DFT results

At the r²SCAN level, manganese copper telluride (MnCu₃Te₄) (space group No. 215) shows a length of lattice vector a of 5.833 Å. According to r²SCAN, M'-YTaO4 (space group P2/c) has a length of lattice vector a of 5.121 Å, a lattice parameter b of 5.466 Å, a c-axis lattice parameter of 5.311 Å, a mass per unit volume of 7.506 g/cm3, a nearest-neighbor distance averaged over all atoms of 1.979 Å and a β (conventional cell) of 96.45 degrees. When YTaO4 (P2/c) is measured, a = 5.109, c = 5.296 Å (powder, synchrotron X-ray diffraction, on the paper's own axes). When YTaO4 (M' monoclinic, P2/c) is measured, the density is 7.55 g/cm³ (lightly doped phosphor). At the r²SCAN level, TiNbCSn (space group P-3m1) shows a length of lattice vector a of 3.209 Å and a c-axis lattice parameter of 13.80 Å. At the r²SCAN+rVV10 level, Mg_Ni in palladium nickel germanide (PdNiGe) (space group No. 129) (on 1 of 8 sublattice sites) shows an average DOS within approximately ±0.4 eV of the Fermi level of 0.366 states/eV per atom. At the r²SCAN+rVV10 level, a neutral Al vacancy (site 2 of 3) in NbRu5NiAl5 (space group I-4m2) (24-atom cell) shows an average DOS within approximately ±0.4 eV of the Fermi level of 0.555 states/eV per atom. According to TASK, the (010) surface of SrSnS2 (space group Cm) (8.8 Å film) has a calculated VBM–CBM gap of 1.7 eV. At the HSE06 level, a neutral In vacancy (site 1 of 4) in In4Ga2PAs5 (space group Pmm2) (24-atom cell, from the pure elements) (remark: doubtful: it includes the strain energy of another functional's geometry) shows a formation energy E_f of 4.2 eV. At the r²SCAN level, a (101̄0) slab of kotulskite (PdTe) (3.6 Å thin film) shows a nearest-neighbor distance averaged over all atoms of 2.709 Å, a slab thickness between the outermost nuclei of 1.901 Å and a minimum distance between any two atoms of 2.709 Å. According to HISS, zirconium tin selenide (ZrSn₃Se₈) (space group No. 10) (remark: doubtful) has an average DOS within approximately ±0.4 eV of the Fermi level of 0.016 states/eV per atom. According to HSE06, V_Ge⁰ (6-fold site) in ZrTiGe₂O₈ (space group No. 8) (periodic cell with 36 atoms) has a calculated maximum gap around the Fermi energy of 1.436 eV, a calculated energy separation between the highest filled and lowest empty states of 0.442 eV, a net spin magnetisation per cell of 4 μ_B and a largest single-site spin moment (m_max) of 0.956 μ_B. At the GGA-PBEsol level, a (100) slab of Mn₅ZnGa₂ intermetallic (space group No. 139) (3.8 Å thin film) (remark: doubtful) shows a work function φ of 4.6 eV. At the PET-OMat-S (machine-learned potential) level, a (100) slab of Sr₂Pt₂Al₃ intermetallic (space group No. 12) (9.7 Å thin film) shows a surface energy per unit area of 0.9 J/m². According to PET-OMAD-S (machine-learned potential), Zr2B (space group R3m) has a ΔH_f of -0.5 eV atom⁻¹. At the optB88-vdW level, V_Ag⁰ (next to 6 Ag and 6 Al) in Ag₃Al₅ intermetallic (space group No. 10) (Ag-rich case, periodic cell with 32 atoms) (remark: doubtful: it includes the strain energy of another functional's geometry) shows a formation energy E_f of 0.4 eV. At the HSE06 level, W_Ir⁰ (site 3 of 4) in W₂Ir₉Pt intermetallic (space group No. 123) (periodic cell with 48 atoms) shows an average DOS within approximately ±0.4 eV of the Fermi level of 0.466 states/eV per atom. At the MACE-MPA-0 (machine-learned potential) level, Hᵢ⁰ in BaAlP₂O₈ (space group No. 164) (36-atom supercell, elemental reference states) shows a formation energy E_f of -1.8 eV. According to PET-MAD-S 1.6 (machine-learned potential), Sc₆As₄TeS (space group No. 12) has a G_Hill of 57.17 GPa, a Young's modulus (Voigt–Reuss–Hill average) of 138.5 GPa, a highest Gamma-point phonon wavenumber of the calculated cell of 293.6 cm⁻¹, an enthalpy of mixing ΔH_mix from the Immm end members Sc₃As₂S and Sc₃As₂Te of 4.832 meV per atom, a ν (Hill average) of 0.211 and a longitudinal sound velocity v_l (polycrystalline) of 5.680 km/s. According to GAM, V_S⁰ (site 2 of 2) in In₅GaSe₄S₂ (space group No. 156) (36-atom supercell, elemental reference states) (remark: doubtful: it includes the strain energy of another functional's geometry) has a formation energy E_f of 1.8 eV. According to r²SCAN, S_P (9-fold site) in ytterbium rhodium phosphide (YbRh₆P₄) (space group No. 143) (on 1 of 12 sublattice sites) has a length of lattice vector a of 6.984 Å, a c-axis lattice parameter of 3.715 Å, a mean dopant–neighbour distance over the 9 closest atoms of 2.472 Å and a lattice volume change on a per-atom basis of 0.566 %. According to r²SCAN, Zr6Se3S (space group Amm2) has a S–neighbour distance averaged over the 5 closest atoms of 2.660 Å. According to GGA-PBEsol, cesium platinum fluoride (CsPtF₆) (space group No. 166) has a ΔH_f of -1.8 eV atom⁻¹. At the r²SCAN level, V_Te⁰ (next to 1 Ag, 2 Ge and 3 La) in LaAgGeTe₃ (space group No. 11) (24-atom supercell, elemental reference states) shows a formation energy E_f of 2.4 eV. At the r²SCAN level, V_Co⁰ (14-fold site) in Ru₂Co₂PtAl₅ intermetallic (space group No. 99) (periodic cell with 40 atoms) shows an average DOS within approximately ±0.4 eV of the Fermi level of 0.424 states/eV per atom and a spin polarisation of the electronic states near the Fermi level of 0.19 %. According to LDA, a (010) slab of yttrium silicide (Y₃Si) (space group No. 62) (4.5 Å thin film) has a calculated VBM–CBM gap of 0.0 eV.